Formula & Space group & System & Functional & Remark & Volume [Å^3/atom] & experiment \\
\hline
Ag3In & I4/mmm, tetragonal & - & HSE06 & - & 18.7 & Ag3In (Pm-3m): volume = 17.79 Å³/atom (diffraction) \\
Zr3Pd4Bi2As2 & I-42m & - & HSE06 & - & 22.0 & - \\
KNaO6Ta2 & Fm-3m, cubic & -1.5% biaxial strain in the (001) plane & GGA-PBEsol & - & 12.2 & - \\
Al2Pd & Fm-3m, cubic & - & GGA-PBEsol & - & 17.0 & - \\
CdZnHg2SeTe3 & Cm & - & Stillinger-Weber (force field) & - & 30.8 & - \\
AuMnO2 & C2/m, monoclinic & - & GGA-PBEsol & not the ground state & 12.2 & - \\
LaMg4Y & F-43m, cubic & - & HSE03 & - & 27.3 & - \\
Te & Pm-3m & - & GGA-PBEsol & doubtful: two programs disagree under PBEsol & 31.3 & Te (P3121): volume = 33.99 Å³/atom (diffraction) \\
GaO4V & Cmcm, orthorhombic & - & PET-OMAD-S (machine-learned potential) & - & 11.5 & - \\
NbTaV3 & Cm, monoclinic & - & HSE06 & - & 15.2 & - \\
CdMgS3Zn & R3m, rhombohedral & - & r2SCAN+rVV10 & - & 22.2 & - \\
MoNb3W2 & P2/m, monoclinic & +2.25% uniaxial strain along [001] & PET-OMat-S (machine-learned potential) & - & 17.2 & - \\
FeOCl-type BrNTi & - & - & rev-vdW-DF2 & - & 18.4 & volume = 18.26 Å³/atom (diffraction) \\
CSi3 & R3m, rhombohedral & at 5 GPa & GFN1-xTB (tight binding) & - & 15.6 & - \\
AlInSSe & Pm, monoclinic & - & r2SCAN+D3(BJ) & - & 25.6 & - \\
ClISb2Se2 & C2/m, monoclinic & - & r2SCAN+rVV10 & - & 30.6 & - \\